{"formula": "Ge₅S₄Se₄Sn₃", "sg": "Pm, #6", "case": "freestanding sheet, N = 2 layers", "xc": "rev-vdW-DF2", "computed VBM–CBM gap [eV]": 0.38}
{"formula": "Co2Pd", "sg": "I4/mmm", "case": "(110) surface, 9.2 Å film", "xc": "PBEsol", "computed VBM–CBM gap [eV]": 0.00}
{"formula": "BiSb3Se2Te4", "sg": "Cm", "case": "sheet, 1 layer", "xc": "HSE06", "computed VBM–CBM gap [eV]": 1.07}
{"formula": "(11-20)-oriented ordered Ga₀.₅Al₀.₅N surface", "sg": "P3m1, #156", "case": "t_film = 6.3 Å", "xc": "PBE", "computed VBM–CBM gap [eV]": 2.16}
{"formula": "niobium monohydride (NbH)", "case": "(001) thin film, roughly 8 Å in thickness, outermost H sites occupied by F", "xc": "optB88-vdW", "computed VBM–CBM gap [eV]": 0.00}
{"formula": "BiO₄PSe₄Ta₂", "sg": "Cm, #8", "xc": "PBEsol", "computed VBM–CBM gap [eV]": 1.45}
{"formula": "Cu₂LaSn₂", "sg": "P4/nmm, #129", "xc": "PBE", "computed VBM–CBM gap [eV]": 0.00}
{"formula": "cubic antiperovskite Ca₃OSi", "xc": "HSEsol", "computed VBM–CBM gap [eV]": 0.43, "experimental value": "Ca3OSi (Pnma): band gap = 0.87 eV (powder, diffuse reflectance)"}
{"formula": "ZrO2", "sg": "P42/nmc", "xc": "PBEsol", "computed VBM–CBM gap [eV]": 4.00, "experimental value": "band gap = 5.8 eV (tetragonal)"}
{"formula": "GeO₈Si₂Sn", "sg": "P1, #1", "xc": "HSE06", "computed VBM–CBM gap [eV]": 4.73}
{"formula": "InN₂Y", "sg": "I4₁/amd, #141", "xc": "LDA", "computed VBM–CBM gap [eV]": 1.31}
{"formula": "BiSSbTe₂", "sg": "R3m, #160", "case": "freestanding sheet, N = 2 layers", "xc": "PBE", "computed VBM–CBM gap [eV]": 0.52}
{"formula": "Se₄SnV", "sg": "P2/m, #10", "case": "freestanding sheet, N = 2 layers", "xc": "r²SCAN+rVV10", "computed VBM–CBM gap [eV]": 0.00}
{"formula": "(1 1 0)-oriented PbPdRuZn surface", "sg": "P4mm, #99", "case": "t_film = 9.1 Å", "xc": "r²SCAN+SOC", "computed VBM–CBM gap [eV]": 0.00}
{"formula": "niningerite (magnesium sulfide)", "case": "(0 0 1) surface, t_film = 13.1 Å", "xc": "PBE", "computed VBM–CBM gap [eV]": 2.71}
{"formula": "2H-SnS2", "sg": "P-3m1", "case": "sheet, 2 layers", "xc": "HSE06@PBE", "computed VBM–CBM gap [eV]": 2.30, "experimental value": "SnS2 (P-3m1): band gap = 2.27 eV (monolayer)"}
{"formula": "H₂Mg₄O₅", "sg": "P-3m1, #164", "xc": "HSE06@PBE", "computed VBM–CBM gap [eV]": 6.24}
{"formula": "ordered InTe₀.₅S₀.₅", "case": "freestanding sheet", "xc": "HSEsol", "computed VBM–CBM gap [eV]": 2.53}
{"formula": "hafnium germanate (HfGeO₄)", "sg": "P2/c, #13", "xc": "PBE0", "computed VBM–CBM gap [eV]": 5.89}
{"formula": "tantalum (Ta)", "case": "(110) thin film, roughly 9 Å in thickness, outermost Ta sites occupied by Ti", "xc": "PBE", "computed VBM–CBM gap [eV]": 0.00}
{"formula": "(0 0 1)-oriented ordered NiGe₀.₅Si₀.₅ surface", "sg": "P2₁/m, #11", "case": "t_film = 11.3 Å", "xc": "PBE", "computed VBM–CBM gap [eV]": 0.00}
{"formula": "(11-20)-oriented CNNb₂ surface", "sg": "R-3m, #166", "case": "t_film = 7.8 Å", "xc": "PBE", "computed VBM–CBM gap [eV]": 0.00}
{"formula": "CCsNS", "case": "(100) thin film, ~8 Å thick", "xc": "SCAN", "computed VBM–CBM gap [eV]": 4.64}
{"formula": "(1 1 0)-oriented zinc-blende indium phosphide surface", "sg": "F-43m, #216", "case": "t_film = 12.6 Å", "xc": "HSEsol", "computed VBM–CBM gap [eV]": 1.67, "experimental value": "bulk InP (sphalerite, F-43m): band gap = 1.3 eV"}
{"formula": "(0 0 1)-oriented pyrite-type osmium diselenide surface", "case": "t_film = 11.9 Å", "xc": "r²SCAN", "computed VBM–CBM gap [eV]": 0.26}
{"formula": "zirconium diphosphide (ZrP₂)", "sg": "Pnma, #62", "xc": "r²SCAN+rVV10", "computed VBM–CBM gap [eV]": 0.00}
{"formula": "aluminum nitride (AlN)", "case": "(001) thin film, roughly 10 Å in thickness, outermost Al sites occupied by In", "xc": "PBE0@PBE", "computed VBM–CBM gap [eV]": 1.88}
{"formula": "aluminum tantalate (AlTaO₄)", "sg": "C2/m, #12", "case": "(1 0 0) surface, t_film = 17.4 Å", "xc": "HSE06@PBE", "computed VBM–CBM gap [eV]": 5.71}
{"formula": "MgSnO3", "case": "(0001) film, about 10 Å thick, with Cd for the outermost Mg", "xc": "HSEsol", "computed VBM–CBM gap [eV]": 3.56}
{"formula": "(1 1 0)-oriented zinc-blende aluminum antimonide surface", "case": "t_film = 4.4 Å", "xc": "PBE", "computed VBM–CBM gap [eV]": 1.43, "experimental value": "bulk AlSb (F-43m): band gap = 1.63 eV (300 K)"}
{"formula": "(0 1 0)-oriented NbO₅Ta surface", "sg": "P2₁/m, #11", "case": "t_film = 9.6 Å", "xc": "HSE06@PBE", "computed VBM–CBM gap [eV]": 4.08}
{"formula": "fluorite CdF2", "sg": "Fm-3m", "case": "(110) surface, 21.0 Å film", "xc": "PBE0@PBE", "computed VBM–CBM gap [eV]": 5.76, "experimental value": "bulk CdF2 (Fm-3m): band gap = 8.0 eV (approximate value)"}